First-principles data

Compound & Symmetry & Case & Theory & Volume [Å³/atom] & measured \\
\hline
In$_4$AsP$_3$ & Amm2, #38 & - & HSE & 26.4 & - \\
TiTa$_8$ & I4/mmm, #139 & - & GGA-PBEsol & 17.5 & - \\
Sc2TeI2 & R-3m & - & r2SCAN+D4 & 30.7 & - \\
InGa$_3$O$_6$ & P$\bar{1}$, #2 & - & r2SCAN+rVV10 & 11.3 & - \\
YGaTeO$_6$ & P$\bar{3}$1c, #163 & - & r²SCAN & 12.2 & - \\
tetragonal chalcocite (cuprous sulfide) & - & - & r2SCAN+rVV10 & 14.3 & volume 15.02 Å³/atom (diffraction) \\
TlHo$_5$Te$_4$ & I4/m, #87 & - & r²SCAN & 28.9 & - \\
Zr5Sn3Se & P63/mcm & - & r²SCAN & 21.6 & - \\
ZnInGeAs3 & I-42d & - & r²SCAN & 24.5 & - \\
NbSe$_5$ & P$\bar{1}$, #2 & - & vdW-DF3-opt2 & 24.4 & - \\
SrLa2Mn6Ge6 & I4/mmm & - & r²SCAN & 19.9 & - \\
MnPd$_{12}$Bi$_3$ & Im$\bar{3}$m, #229 & - & r²SCAN & 16.6 & - \\
Y$_4$GeSe$_3$ & I4/mmm, #139 & - & r²SCAN & 24.4 & - \\
Cu$_2$ZrSe$_3$ & C2/m, #12 & - & HSE & 21.5 & - \\
alpha-Cu3V2O8 & P-1 & - & r2SCAN+U & 11.9 & volume 11.98 Å³/atom (diffraction) \\
TiRuSi & Cm, #8 & without spin polarization & r²SCAN & 14.1 & TiRuSi (Ima2): volume 14.16 Å³/atom (diffraction) \\
Pt3Au2 & R-3m & - & r²SCAN & 16.1 & - \\
Bi2FeO6 & P-1 & - & r²SCAN & 15.1 & - \\
β-calcium metasilicate & P$\bar{1}$, #2 & - & r²SCAN & 13.2 & volume 13.26 Å³/atom (diffraction) \\
BaGa2Sb2O7 & R32 & - & HSE & 18.2 & - \\
Y$_3$VO$_6$ & Ia$\bar{3}$, #206 & - & r2SCAN+U & 13.7 & - \\
ThRu$_2$B$_2$ & Fddd, #70 & - & r²SCAN & 14.9 & - \\
Mg$_2$HgSe$_3$ & Cc, #9 & - & r²SCAN & 27.3 & - \\
Ru$_3$IrO$_8$ & Immm, #71 & - & r²SCAN & 10.5 & - \\